DFT results

Ba4Zn3Fe2Si3O16 (space group P21, no. 4) by DFT (r2SCAN) => largest atom-resolved magnetic moment 3.49 Bohr magnetons, saturation magnetisation μ_0M_s 0.00 T, E(lowest non-FM order) − E(FM) -362 meV per magnetic atom
Co2Pd2GaAs (space group Amm2, no. 38), double counting: fixed, bands: pbesol, kelvin: 600 by PBEsol+DMFT at 600 K with a fixed double counting, paramagnetic => DMFT spectral gap in the paramagnetic state 0.0 eV, DFT+DMFT mass enhancement factor 2.35, coefficient of the T-linear electronic heat capacity per formula unit in DMFT 48.7 mJ/(mol K²), maximum single-axis long-lived local moment of the paramagnetic phase from DMFT 0.78 Bohr magnetons, largest unscreened (instantaneous) local moment along one axis within DMFT 1.56 Bohr magnetons
Ca3LaZrNb3O12 (space group Pc, no. 7) by DFT (r2SCAN) => largest atom-resolved magnetic moment 0.63 Bohr magnetons, saturation magnetisation μ_0M_s 0.00 T, magnitude of the spin polarisation of the Fermi-level density of states 0.00 %, E(lowest non-FM order) − E(FM) -27 meV per magnetic atom
LaCo2B2 (space group I4/mmm) by DFT (r2SCAN) => density ρ 7.01 g/cc, ΔE vs. competing phases -56 meV atom⁻¹, cohesive energy of the solid 5.59 eV/atom, electronic DOS g(E_F) 0.40 per eV per atom
Al2B3O7(OH) (space group Fmm2, no. 42) by DFT (r2SCAN) => mean atomic volume 7.1 Å^3/atom; vs experiment: Al2B3O7(OH) (Pnma): volume 12.45 Å³/atom (293 K, diffraction)
TiFe2 (space group Fd-3m, no. 227) by DFT-PBEsol => ΔE_f -0.30 eV/atom; vs experiment: TiFe2 (P63/mmc): formation enthalpy -0.282 eV per atom (at 298 K, by solution calorimetry)
As2Se3 (space group C2/m, no. 12) by r2SCAN+D4 => mean atomic volume 24.6 Å^3/atom; vs experiment: As2Se3 (P21/c): volume 25.93 Å³/atom (diffraction)
Al2RhSe5 (space group P21/m) by r2SCAN+rVV10 => density ρ 4.76 g/cc, ΔE vs. competing phases 33 meV atom⁻¹, cohesive energy of the solid 4.14 eV/atom, electronic DOS g(E_F) 0.13 per eV per atom
NiB12 (space group R-3m, no. 166) by DFT (r2SCAN) => total magnetic moment per atom 0.00 μB per atom
AgPt2S3 (space group P-3m1) by G0W0 from r2SCAN => lowest direct r2SCAN+G0W0 bandgap 0.80 eV, smallest vertical gap minus band gap by single-shot GW on r2SCAN orbitals 0.18 eV
Al2Si2O7 (space group C2/m) by DFT (r2SCAN) => density ρ 3.43 g/cc, ΔE vs. competing phases 81 meV atom⁻¹, cohesive energy of the solid 6.38 eV/atom; vs experiment: Al2Si2O7 (metakaolinite): density 2.6 g/cm³ (298 K)
ScVO4 (space group P21, no. 4) by DFT (r2SCAN) => density ρ 4.29 g/cc, ΔE vs. competing phases 169 meV atom⁻¹, cohesive energy of the solid 6.31 eV/atom; vs experiment: ScVO4 (I41/amd): density 3600 kg/m³, or 3.6 g/cm³